Simulation summary

| Crystal | Space group | Case | Functional | Remark | Result | experiment |
|---|---|---|---|---|---|---|
| Ca2TiNbO6 | Pmm2, orthorhombic | - | SevenNet-0 (machine-learned potential) | - | formation energy -2.91 eV/atom | - |
| Ta2C | Pbcn, orthorhombic | - | GGA-PBEsol | - | formation energy -0.62 eV/atom | Ta2C (P-3m1): formation enthalpy -210 kJ/mol (298.15 K) |
| LiRh3Fe2O8 | R3m, rhombohedral | - | PBE+U | - | formation energy -1.48 eV/atom | - |
| PbSiGe | Cm, monoclinic | - | GGA-PBE | - | average distance from the Pb site to its 4 nearest neighbors 2.802 Å | - |
| MgZnGe4O10 | Amm2 | - | LDA | - | formation energy -2.09 eV/atom | - |
| AlB3N2Sb2 | Pmm2 | - | rev-vdW-DF2 | - | volume per atom 15.0 Å³/atom | - |
| delafossite CuInO2 | R-3m, rhombohedral | - | GGA-PBE | - | min. optical phonon freq. at Γ (imag. as negative) 121.8 cm-1 | - |
| EuIn2Si2 | P4mm, tetragonal | - | WC | - | largest local magnetic moment (spin contribution) 6.746 Bohr magnetons | - |
| IrPtSi2 | Pmc2_1, orthorhombic | sheared by +5.4% between the [010] and [100] axes | LDA | - | DOS near EF (about ±0.2 eV) 0.155 states/eV per atom | - |
| HfZr3C4 | P4/mmm | +1% biaxial strain in the (001) plane | PW91 | - | DOS near EF (about ±0.2 eV) 0.145 states/eV per atom | - |
| Ti3Ni3GeSi2 | P-62m, hexagonal | - | GGA-PBEsol | - | formation energy -0.81 eV/atom | - |
| GeSi5 | P3m1, trigonal | +1% strain applied along the [0001] axis | LDA | - | calculated lowest direct band-gap energy E_dir 1.104 eV | - |
| Mo | Im-3m | - | CHGNet 0.3.0 (machine-learned potential) | - | VRH shear modulus G 48.15 GPa; VRH-averaged elastic modulus E 136.9 GPa; elastic stiffness c11 366.6 GPa; elastic stiffness c12 254.4 GPa; elastic stiffness c44 43.48 GPa; VRH Poisson's ratio 0.422 | shear modulus 125 GPa (polycrystal, 293 K), Young's modulus 332 GPa (nanoindentation), C11 450 GPa (bcc), C12 176 GPa (bcc, single crystal, 298 K), C44 110 GPa (single crystal, 293 K, ultrasonic), Poisson's ratio 0.293 (fiber) |
| ordered Sc0.5Ga0.5BN2 | P-42m, tetragonal | - | PET-OMat-S (machine-learned potential) | - | VRH shear modulus G 48.56 GPa; VRH-averaged elastic modulus E 135.5 GPa; elastic stiffness c11 296.5 GPa; elastic stiffness c12 161.4 GPa; elastic stiffness c13 156.7 GPa; elastic stiffness c33 425.9 GPa | - |
| SiO2 | P6_322, hexagonal | at 8 gigapascals | BLYP | - | volume per atom 14.2 Å³/atom | SiO2 (P3121) at ambient pressure: volume 12.58 Å³/atom (diffraction) |
| wurtzite ZnSe | - | - | GGA-PBEsol | - | min. optical phonon freq. at Γ (imag. as negative) 54.66 cm-1 | - |
| La2Au4CdGe | R-3m, rhombohedral | - | SevenNet-l3i5 (machine-learned potential) | doubtful: it relaxed to a cell whose proportions differ from the given one's by over 8% | formation energy -0.66 eV/atom | - |
| MgPbO2 | P4/nmm, tetragonal | +1.6% axial strain along [001] at fixed cross-section | GW (G0W0 from PBE) | - | calculated band gap Eg 2.77 eV | - |
| cubic PbHfO3 | - | - | revTPSS | - | electron effective mass m* 0.26 m_e | - |
| MgZn2O3 | P3m1 | -3% biaxial strain in the (0001) plane, other dimensions held | HSE06@PBE | - | calculated lowest direct band-gap energy E_dir 3.232 eV | MgZn2O3 (alloy, P63mc): band gap 3.99 eV (film, optical transmission) |
| Zn2STe | R3m | +2.25% uniaxial strain along [0001] | HSE06 | - | calculated lowest direct band-gap energy E_dir 1.118 eV | - |
| In3P2As | I-4m2, tetragonal | - | GGA-PBEsol | doubtful: the gap is so narrow that the bands may be inverted | electron effective mass m* 0.02 m_e | - |
| Sr3Ni3SbAs2 | I4_1md, tetragonal | - | GGA-PBE | - | volume per atom 22.7 Å³/atom | - |
| SbScSe2Te | R3m, rhombohedral | in the SbGaSe2Te lattice | LDA | - | electron effective mass m* 0.50 m_e | - |
| EuBaHfTiO6 | F-43m, cubic | -3% biaxial (001) strain at constant perpendicular cell length | r²SCAN | - | magnetic moment per atom 0.70 μB/atom | - |
| Ba2AlNbO6 | P4/mmm, tetragonal | - | LDA | - | calculated lowest direct band-gap energy E_dir 0.812 eV | - |
| ordered Sn0.2Si0.8C | Imm2, orthorhombic | -1% (001) biaxial strain | GGA-PBEsol | - | length of lattice vector a 3.135 Å; b-axis lattice constant 15.75 Å; cell length c 4.520 Å; ρ_calc 4.333 g/cm^3; mean NN distance 1.897 Å; minimum first-shell distance around Sn 2.101 Å | - |
| TiO2 | P3_221, trigonal | +1.6% (0001) biaxial strain | Buckingham (force field) | - | min. optical phonon freq. at Γ (imag. as negative) 60.47 cm-1 | - |
| Ag2CuSn | Pmm2, orthorhombic | at 10 gigapascals | GGA-PBE | - | DOS near EF (about ±0.2 eV) 0.248 states/eV per atom | - |
| MgGeN2 | P3m1, trigonal | - | GGA-PBEsol | - | volume per atom 12.0 Å³/atom | - |
| Pb7S4Se3 | R-3m | R-3m order with 43% unlike pairs | LDA | - | formation energy -0.66 eV/atom | - |
| Na5LiS6 | Amm2, orthorhombic | -0.75% (001) biaxial strain | GGA-PBE | - | electron effective mass m* 0.36 m_e | - |